Simulation summary

| formula | space group | case | measured | functional | remark | result |
|---|---|---|---|---|---|---|
| CuAlSSe | Pmm2 | - | - | r²SCAN | - | volume 19.8 Å³ per atom |
| ordered AlAs0.5Sb0.5 | F-43m | -1.5% biaxial strain in the (001) plane | - | PBE | - | hole mass (harmonic mean over directions) 0.195 m_e |
| Pt3S4Se2 | P-3m1 | - | - | PBE+SOC | - | calculated band gap 0.00 eV |
| ordered MoS1.25Se0.75 | Pm | Pm order with 35% unlike pairs | - | rVV10 | doubtful: it includes the strain energy of another functional's geometry | energy relative to the Pm order with 50% unlike pairs 6.259 meV/atom |
| clinopyroxene magnesium metagermanate | C2/c | at 3 GPa | MgGeO3 (C2/c): a = 9.604, b = 8.937, c = 5.16 Å (298 K, X-ray powder diffraction, on the paper's own axes); MgGeO3 (ilmenite, R-3) at ambient pressure: density = 4.97 g/cm³ | PBE | - | lattice constant a 9.661 Å; lattice constant b 8.986 Å; lattice constant c 5.205 Å; density 4.336 g/cm³; mean distance to the nearest neighbour 1.823 Å; shortest distance from Mg to its first shell of neighbours 2.031 Å |
| Si5CGe4 | R3m | - | - | r²SCAN | - | lattice constant a 3.775 Å; lattice constant c 46.37 Å; density 3.856 g/cm³; mean distance to the nearest neighbour 2.246 Å; shortest distance from C to its first shell of neighbours 1.901 Å; longest distance from C to its first shell of neighbours 1.901 Å |
| InScO3 | R3c | - | - | HSE06 | - | calculated smallest direct gap 4.188 eV |
| Ta3WN4 | Imm2 | -2% biaxial strain in the (010) plane | - | r²SCAN | - | longest distance from Ta to its first shell of neighbours 2.215 Å; strain normal to the (010) plane 0.959 % |
| layered perovskite Sr2RuO4 | I4/mmm | - | - | vdW-DF-cx | - | density of states within about 0.2 eV of the Fermi level 0.485 states/eV per atom |
| CoNiC4 | R-3m | - | - | LDA | doubtful: it includes the strain energy of another functional's geometry | energy of formation 1.70 eV per atom |
| CoNiAl2 | Pmmm | - | - | PET-OMat-S (machine-learned potential) | - | volume 11.8 Å³ per atom |
| Zr2TiSiO8 | I-4 | - | - | MACE-MPA-0+D3(BJ) (machine-learned potential) | - | lowest optical phonon at the zone centre (negative if imaginary) 118.9 cm⁻¹ |